With r2SCAN, we obtain for PbAl2HfO6 (P4/mmm) a theoretical density of 8.780 g/cc, an avg. NN distance rNN of 1.982 Å, an a-axis length of 3.690 Å, a c lattice constant of 7.440 Å and a Pb-site bond length averaged over the 12 nearest neighbours of 2.750 Å.
With PBEsol, we obtain for B11 TiAg (uniaxial strain ∥ [100]: +1.5%, transverse dimensions constant) an avg. NN distance rNN of 2.824 Å, a shortest Ti nearest-neighbour distance of 2.775 Å and a longest center-to-vertex distance in the Ti coordination polyhedron of 2.916 Å.
Calculations on tetragonal CsRb3F2Br2 (I4/mmm) with PBE yield a formation energy from the elements of -2.13 eV atom⁻¹.
Calculations on rhombohedral Hf2Zr5N7 (R-3m) (-1.5% equibiaxial strain in (0001)) with SevenNet-0 (machine-learned potential) yield a cell volume per atom of 12.0 Å³ per atom.
Calculations on cubic NbRu2Pt (Fm-3m) with r2SCAN yield a calculated electronic band gap of 0.00 eV.
Calculations on hexagonal RuTiCN (P6_3mc) (at 6 GPa) with vdW-DF-cx yield a density of states within about 0.2 eV of the Fermi energy of 0.445 states/eV per atom.
With PBEsol, we obtain for fcc sodium (remark: doubtful) a cell volume per atom of 36.4 Å³ per atom. When Na (Im-3m) is measured, the volume is 37.71 Å³/atom (5 K, diffraction).
Calculations on a sheet of MnHfPTe2 with RPBE yield an electron work function of 4.73 eV.
Calculations on monoclinic ScTaO4 (scandium tantalate) (P2_1) (+1.5% equibiaxial strain in (100)) with PBEsol (remark: doubtful) yield a hole eff. mass (directional harmonic avg.) of 1.465 m_0.
Calculations on rhombohedral Sc2H3Br3 (R32) with PBE+D3(BJ) yield a static k value of 11.3.
With PBEsol, we obtain for rhombohedral ScZnGaO4 (R3m) a cell volume per atom of 11.2 Å³ per atom.
Calculations on zinc-blende SiGe (F-43m) with AM05 (remark: without LO-TO splitting) yield a top zone-centre optical mode of 407 cm-1. Measurements on Si0.5Ge0.5 (diamond-type random alloy, Fd-3m) find a highest zone-centre phonon of 490 cm⁻¹ (film, 300 K, Raman scattering).
With PBE, we obtain for hexagonal YAlO3 (P63/mmc) a cell volume per atom of 12.0 Å³ per atom. In the lab, YAlO3 (P63/mmc) shows a volume of 12.34 Å³/atom (diffraction).
Calculations on trigonal BaSrCaMgSi2O8 (P3m1) (uniaxial strain ∥ [0001]: +1.5%) with rigid-ion Morse (force field) yield a cell volume per atom of 13.3 Å³ per atom.
Calculations on trigonal W2Mo2SeTe7 (P3m1) with rev-vdW-DF2 yield a calculated electronic band gap of 0.50 eV.
With PBEsol, we obtain for YScGaN3 (P3m1) a theoretical density of 5.869 g/cc, an avg. NN distance rNN of 2.237 Å, an a-axis length of 3.231 Å, a c lattice constant of 7.686 Å and a Ga-site bond length averaged over the 6 nearest neighbours of 2.198 Å.
Calculations on monoclinic Hf5TiN6 (C2/m) with PBEsol yield a density of states within about 0.4 eV of the Fermi energy of 0.328 states/eV per atom.
With GFN1-xTB (tight binding), we obtain for InGa2N3 (P3m1) (+2.25% shear strain between [11-20] and [0001]) an E(ε) − E(0) of 0.745 meV per atom and a shear component of the stress tensor of 0.746 GPa.
Calculations on monoclinic W3GeSi5 (Cm) (+1.2% equibiaxial strain in (001)) with PET-OMAD-S (machine-learned potential) yield a cell volume per atom of 13.9 Å³ per atom.
Calculations on cubic In4SbP3 (P-43m) with r2SCAN+D3(BJ)-ATM yield a formation energy from the elements of -0.28 eV atom⁻¹.
With revTPSS, we obtain for hexagonal YPbNI2 (P-6m2) a calculated electronic band gap of 0.00 eV.
Calculations on Mo2Co3Ni3 (P4mm) with SevenNet-0 (machine-learned potential) yield a bulk modulus B0 of 249 GPa.
With PET-MAD-S 1.6 (machine-learned potential), we obtain for trigonal AuGaSe2 (P3m1) (remark: without LO-TO splitting) a top zone-centre optical mode of 240 cm-1.
With PBE, we obtain for GaInAsSb (R3m) an elastic stiffness c44 of 23.33 GPa, a polycrystalline Poisson's ratio ν (Hill average) of 0.262, a Vickers hardness HV from an empirical formula of 3.988 GPa, an isotropic aggregate VP of 3.926 km/s, a polycrystalline transverse sound velocity of 2.231 km/s and a Debye characteristic temperature from elastic data of 238.1 K.
Calculations on trigonal InGaAlP3 (P3m1) ((10-10) in-plane biaxial strain of +2%, no out-of-plane cell relaxation) with GFN1-xTB (tight binding) yield an E(ε) − E(0) of 9.181 meV per atom and an average in-plane stress (tensile positive) of 3.054 GPa.
With rigid-ion Morse (force field), we obtain for diopside (CaMgSi2O6) (C2/c) a cell volume per atom of 11.3 Å³ per atom. When it is measured, the volume is 10.93 Å³/atom (10 K, diffraction).
With MACE-MPA-0 (machine-learned potential), we obtain for trigonal MgCd2S2Se (P3m1) (-2.4% equibiaxial strain in (11-20)) a lowest zone-centre optic mode frequency (negative when imaginary) of 27.37 cm-1.
With GW (G0W0@PBEsol), we obtain for tetragonal In3AlP4 (P-4m2) (keeping the Ga3AlP4 lattice) a calculated electronic band gap of 1.90 eV. In the lab, In3AlP4 (alloy, P63mc) shows a band gap of 2.05 eV (nanostructure, 300 K, cathodoluminescence).
With LDA, we obtain for trigonal GeBiSb3S7 (P3m1) a calculated electronic band gap of 0.35 eV.
With PBEsol, we obtain for rhombohedral PbHg3S4 (R3m) a theoretical density of 7.069 g/cc, an avg. NN distance rNN of 2.576 Å, an a-axis length of 4.196 Å, a c lattice constant of 43.32 Å and a Hg-site bond length averaged over the 4 nearest neighbours of 2.556 Å.
Calculations on tetragonal Ba2TiZrO6 (P4/mmm) (uniaxial strain ∥ [100]: -2%) with PBEsol+U yield a me* of 0.61 m_0.
Calculations on orthorhombic Zr2TiSiO8 (Cmm2) with PBE yield a cell volume per atom of 11.1 Å³ per atom.